Calculated properties

[PET-OMat-S (machine-learned potential)] CaCuGaAl2 (I4mm): V/N = 18.8 Å³/atom
[r2SCAN+rVV10] Pb4Br4ICl3 (Cm): V/N = 33.6 Å³/atom
[DFT-PBEsol] CdHgZn2Te2Se2 (P2): V/N = 28.0 Å³/atom
[DFT (LDA)] LiTiPtIn (F-43m): V/N = 15.1 Å³/atom
[HSE06+D3(BJ)] As3PTe6 (Pm): V/N = 25.5 Å³/atom
[DFT-r2SCAN] Ca2Y2AgAuTe6 (Amm2), +1% biaxial strain in the (001) plane: V/N = 30.0 Å³/atom
[DFT-r2SCAN] SrY3Zn2 (P4/mmm): V/N = 28.9 Å³/atom
[vdW-DF3-opt1] MoP2 (Cmc2_1), +1% biaxial strain in the (100) plane: V/N = 14.9 Å³/atom
[DFT-PBEsol] WCu (P6_3/mmc): V/N = 14.8 Å³/atom
[PET-OMat-S (machine-learned potential)] Ag2In (Cm): V/N = 19.7 Å³/atom
[r2SCAN+SOC] Pb4GeSn3 (Amm2), -2.4% biaxial strain in the (010) plane: V/N = 35.8 Å³/atom
[PET-OMat-S (machine-learned potential)] AlGeP (P3m1): V/N = 21.9 Å³/atom
[r2SCAN+rVV10] 2H-WSe2, -3% uniaxial strain along [0001]: V/N = 20.2 Å³/atom [expt.: unstrained WSe2 (P63/mmc): volume = 20.26 Å³/atom (diffraction)]
[DFT (LDA)] Nb2PtPd (I4/mmm): V/N = 15.5 Å³/atom
[MACE-MPA-0 (machine-learned potential)] Mg2CdHgSe4 (Pm), +1.5% biaxial strain in the (100) plane: V/N = 30.8 Å³/atom
[DFT-r2SCAN] Ca2TlInBr5Cl (P1): V/N = 34.2 Å³/atom
[DFT (LDA)] Cs4TlI4Cl (I4), -1.6% uniaxial strain along [100]: V/N = 47.4 Å³/atom
[r2SCAN+SOC] Ti2V (Cmcm): V/N = 15.8 Å³/atom
[DFT (LDA)] Rb2TiCl4Br2 (I4/mmm), +2.4% biaxial strain in the (001) plane: V/N = 26.4 Å³/atom
[DFT-PBEsol] CaPd5Si (P4/mmm): V/N = 15.9 Å³/atom
[PET-OMAD-S (machine-learned potential)] Zn2AsBr (P-4m2): V/N = 24.3 Å³/atom
[DFT-HSE06] Ta3TiV2C6 (P4mm): V/N = 10.2 Å³/atom
[vdW-DF-cx] GaBr2 (C2/m): V/N = 31.8 Å³/atom
[BEEF-vdW] ZnPbSn2P3Sb (P1): V/N = 28.8 Å³/atom